In2TeSe (R3m), sheet, 1 layer | PBE+D3(BJ) | energy of cleavage: 0.31 J m⁻²
RbW$_{2}$O$_{6}$ (Fd$\bar{3}$m) | GGA-PBE | density of states within about 0.4 eV of the Fermi energy: 0.507 states/eV per atom
CdHgSSe (R3m), neutral Hg-on-Se antisite, under -3% of biaxial strain in the (0001) plane (on the ordered crystal's own axes), 28-atom cell | HSE | calculated largest energy gap near the Fermi level: 0.875 eV | calculated HOMO-LUMO gap: 0.360 eV
Zn2SSe (Pmc21), (010) surface, 6.7 Å film | PBE0@PBE (remark: doubtful: differences from other cells or methods may come from unequal k-meshes, smearings or other settings) | calculated E$_{g}$ (direct): 3.649 eV
InAlO$_{3}$ (Imma), N$_{O}$ defect (3-fold site), 16.7% N substitution | r2SCAN+rVV10 | total spin moment m$_{s}$ of the cell: 1 μ_B | largest local magnetic moment (spin contribution): 0.582 μ_B
HfNi$_{4}$As$_{2}$ (P4$_{2}$/mnm), (001)-oriented surface, film thickness 9.4 Å | revPBE | work function Φ: 4.21 eV
Mg2LaNi (Cmcm) | GGA-PBEsol | cell parameter a: 4.170 Å | lattice constant b: 10.04 Å | unit cell dimension c: 8.242 Å | volumetric mass density: 4.737 g/cc | avg. NN distance r$_{NN}$: 2.756 Å | minimum interatomic distance: 2.723 Å [measured: a = 4.227, b = 10.303, c = 8.36 Å (diffraction, on the paper's own axes)]
HfTi3Si8 (C222), Zr substituting for Ti (site 2 of 2), 1 in 6 | r²SCAN (remark: doubtful: it includes the strain energy of another functional's geometry) | substitution energy: 0.08 eV